[r2SCAN meta-GGA] PdHfTi2S6 in P312: B_0 = 69 GPa
[DD-r²SCANH with spin-orbit coupling] Al2WO6 in Pnma: difference between the lowest direct and fundamental band gaps (E_dir − E_g) in DD-r2SCANH = 0.00 eV
[r2SCAN meta-GGA] Sc2Os(110) slab in I4/mcm: WF = 3.0 eV
[r2SCAN meta-GGA] tungsten diboride(010) slab in Pmmn: E_surf = 3.4 J/m^2
[HSE06 hybrid DFT] ordered BaGe1.5Si0.5O5 in Pc: calculated band-gap energy = 5.3 eV
[r2SCAN meta-GGA] Ni6RuZn in Fm-3m: highest magnetic moment on any atom = 1.44 μ_B, J_s = 0.68 T, magnitude of the spin polarisation of the Fermi-level density of states = 49 %, FM stabilisation energy against the most favourable competing order = 37 meV per magnetic atom
[r2SCAN meta-GGA] Ni2PdGe2 in Cmcm: theoretical density = 8.41 g/cm3, cohesive energy = 4.46 eV per atom, density of states at the Fermi level = 0.267 per eV per atom
[r2SCAN meta-GGA] Hg2Nb2O7 in Ima2, (110) surface (remark: may be polar): E_surf = 1.4 J/m^2
[r2SCAN meta-GGA] BiRuS in Pc: formation energy = -0.3 eV per atom
[r²SCAN+rVV10] Ca4PdO5 in I4/m, non-spin-polarized: average volume per atom = 13 Å^3/atom
[DFT (PBEsol)] Zr2ON2(110) slab in Pnma: ionization potential (IP) = 5.5 eV
[r2SCAN meta-GGA] TiB3O6 in Pnma: calculated band-gap energy = 0.9 eV
[HSE06 hybrid DFT] ordered Sn0.1Ge0.9 in P21: calculated lowest direct bandgap = 0.32 eV, calculated energy gap including spin-orbit interaction = 0.20 eV [experiment: Sn0.1Ge0.9 (alloy, Fd-3m): smallest direct gap = 0.53 eV (film, 59 nm, 82 K, photovoltage spectroscopy)]
[a learned potential, on slabs that it relaxed and DFT didn't] Y3Al5O12 garnet: Wulff-averaged surface energy from slabs optimized by a machine learning interatomic potential without DFT relaxation = 2.11 J/m^2, Wulff area fraction of the main facet family from slabs relaxed with a machine-learning potential but not with DFT = 53 %, Wulff shape flatness (MLIP-relaxed slabs, no DFT relaxation) = 1, elongation of the Wulff polyhedron based on surface slabs relaxed by a machine-learned force field instead of DFT = 1, Wulff particle sphericity Ψ (surface slabs relaxed by a machine-learning force field, not DFT) = 0.97
[r2SCAN meta-GGA] Li7SrCo10Al12 in Amm2: theoretical density = 3.88 g/cm3, decomposition energy ΔE_d (compound minus competing phases) = 40 meV atom⁻¹, cohesive energy = 3.79 eV per atom, density of states at the Fermi level = 0.30 per eV per atom
[r2SCAN meta-GGA] Ba4CaZnSe2O12 in R-3m: formation energy = -2.2 eV per atom
[r2SCAN meta-GGA] BeGaAlSiN4 in I-4: average volume per atom = 10 Å^3/atom
[HSE06 hybrid DFT] LaMgPO in P4/nmm: calculated band-gap energy = 2.3 eV
[r2SCAN meta-GGA] PtCu2Be9 in P-4m2, H_i center: M_tot(host cell + one H atom) − M_tot(host cell) = 0.00 μ_B
[HSE06 hybrid DFT] Cs2BaSiO4 in Cmce: calculated lowest direct bandgap = 4.99 eV
[HSE06 hybrid DFT] ordered Dy2Te0.5Se2.5 in Fdd2 (remark: 4f levels left out): calculated band-gap energy = 1.7 eV
[r²SCANh] Mg15BeSn15SiP32 in P-4: calculated band-gap energy = 2.3 eV
[r²SCAN+rVV10] CsIn2GaSb2Te2 in I-4m2: B_0 = 33 GPa
[r2SCAN meta-GGA] Hf3IrSi3 in C2/m: B_0 = 181 GPa
[r2SCAN meta-GGA] GdBiO3 in P21/m: area-averaged γ of the equilibrium crystal shape (ECS) = 0.54 J/m^2, percentage of total facet area from the dominant form in the equilibrium morphology = 33 %, flatness of the equilibrium crystal habit = 1.29, crystal elongation from the Wulff construction = 1.23, equilibrium crystal shape (ECS) sphericity Ψ = 0.87, formation energy ΔE_f for a 5 nm crystallite = -2.426 eV per atom
[r2SCAN meta-GGA] CaNi2Ga in Pmma: B_0 = 73 GPa
[r2SCAN meta-GGA] VWCoNiB2(120) slab in Pmn21, non-spin-polarized: E_surf = 3.2 J/m^2
[G₀W₀@r²SCAN] beryllium carbonate in P3121: calculated G0W0 band gap = 10.08 eV
[G₀W₀@r²SCAN, before the exciton] lanthanum orthotellurate in P321: calculated QP gap E_g (G₀W₀, no e–h interaction) = 5.55 eV
[r2SCAN meta-GGA] palmierite-type strontium orthovanadate(10-11) slab: E_surf = 0.7 J/m^2
[r²SCAN+rVV10] Cu3Hg2I7 in C2221: B_0 = 23 GPa
[r²SCAN+rVV10] Ba2Zr6BCl17 in I4/m, V_Cl (q = 0) center, Cl-rich regime: defect formation energy = 4.2 eV